Computed values

Experiment gives CsPbF3 (Pm-3m) a volume of 21.77 Å³/atom (diffraction). We ran DFT-PBE on cubic perovskite caesium lead fluoride and found that its atomic volume is 23.6 A^3/atom. When Li2BiNbO6 in R-3 is calculated with AM05, the atomic volume is 11.3 A^3/atom. When RuNi3GeSi3 in Pm is calculated with DFT-PBEsol, the atomic volume is 12.5 A^3/atom. When In2LiGe in F-43m is calculated with DFT-r2SCAN, the atomic volume is 22.0 A^3/atom. We ran DFT-PBEsol on TaRuCoAl in P4mm and found that its atomic volume is 13.6 A^3/atom. When Al7N2P3As2 in Cm is calculated with GFN1-xTB (tight binding), the atomic volume is 18.4 A^3/atom. When Ga2AlP3 in Cc is calculated with GFN1-xTB (tight binding), the atomic volume is 22.1 A^3/atom. We ran PET-OMAD-S (machine-learned potential) on Sr2Hg4CdSn in R-3m and found that its atomic volume is 25.4 A^3/atom.